Simulation summary

formula, symmetry, system, theory, remark, result, experimental value
In2Al2AsSb3, Imm2, -, GGA-PBEsol, -, atomic volume 25 Å³/atom, -
FePtCoNi, Pmmm, -, GGA-PBE, -, calculated VBM–CBM gap 0.0 eV, -
MgSnN2, P3m1, "biaxially strained by -3% in the (0001) plane, cell otherwise fixed", HSE03, -, calculated Eg^dir 0.717 eV, "unstrained MgSnN2 (alloy, Fm-3m): band gap 2.3 eV"
HfNbTi2O8, Pm, +1.2% shear deformation between [100] and [010], GGA-PBE, -, net magnetic moment μ 0.1 Bohr magnetons per atom, -
Pd2Pt3, I4/mmm, -, EAM (force field), -, atomic volume 15 Å³/atom, -
W7Mo, C2/m, -, GFN1-xTB (tight binding), -, atomic volume 17 Å³/atom, -
InGaCuO4, R3m, "uniaxial strain ∥ [0001]: +2%, transverse dimensions constant", GGA-PBEsol, -, net magnetic moment μ 0.1 Bohr magnetons per atom, -
ZrPt6Si6, P6/mmm, -, GGA-PBEsol, -, heat of formation -0.5 eV/atom, -
SnGeTe2, Pmn2_1, (010) in-plane biaxial strain of -0.8%, optB88-vdW, -, total energy per atom referenced to zero strain 1.045 meV per atom; mean in-plane stress (negative in compression) -0.576 GPa, -
HfSi3C2Ge2, P3m1, -, rSCAN, doubtful: it includes the strain energy of another functional's geometry, heat of formation 0.1 eV/atom, -
Pb2ZrNbO6, P4mm, -, SevenNet-l3i5 (machine-learned potential), -, atomic volume 15 Å³/atom, -
NbW, Cmmm, -, TPSS, doubtful: it includes the strain energy of another functional's geometry, heat of formation 0.0 eV/atom, -